Simulation summary

## S1 Se3 (C2)
r²SCAN+rVV10 results
enthalpy of formation: 0.02 eV per atom

## Na2Si4O9 (Ccc2)
r²SCAN+rVV10 results
ρ: 2.40 g/cm^3
signed distance to the hull of all other phases (positive above): 20 meV/atom
cohesive energy (E_coh): 5.98 eV per atom
lab value: Na2Si4O9 (ertixiite, cubic): density 2.35 g/cm³

## Al1 Be2 N4 P1 (Pmn2₁)
r²SCAN+rVV10 results
ρ: 3.28 g/cm^3
cohesive energy (E_coh): 5.64 eV per atom

## ZrSiTe (zirconium silicon telluride) (P4/nmm)
r2SCAN results
ρ: 5.87 g/cm^3
signed distance to the hull of all other phases (positive above): -36 meV/atom
cohesive energy (E_coh): 5.10 eV per atom
DOS at the Fermi level: 0.23 per eV per atom
lab value: density 6.309 g/cm³ (tetragonal, X-ray density from lattice parameters)

## WO₃ (tungsten trioxide) (P6₃), (11-20) slab
r2SCAN results
surface energy: 0.56 J m-2

## Ca8NbMo7O32 (P-4)
r²SCAN+U results
remark: the magnetic order is undecided
highest magnetic moment on any atom: 0.14 μB
μ_0M: 0.02 T
magnitude of the spin polarization at the Fermi level: 100 %

## Na2La2Ag(BO3)3 (Ima2)
r2SCAN results
net magnetic moment μ: 0.00 Bohr magnetons per atom

## CuW3Mo3O18 (P3)
r2SCAN results
volume per atom: 14.6 Å³/atom

## Co3O4 (C2/m)
r²SCAN+U+rVV10 results
bulk modulus B: 177 GPa
lab value: Co3O4 (Fd-3m): bulk modulus 190.5 GPa (polycrystal, 295 K, resonant ultrasound spectroscopy)

## Au2 B8 Hf5 (P-3m1)
PBEsol results
modulus of rigidity (G): 145 GPa
E: 355 GPa

## As23 Br1 Mo1 Se23 Te24 (P1)
r²SCAN+rVV10 results
volume per atom: 29.0 Å³/atom

## AuIn31P31I (R3m)
r²SCAN+rVV10 results
modulus of rigidity (G): 32 GPa
E: 82 GPa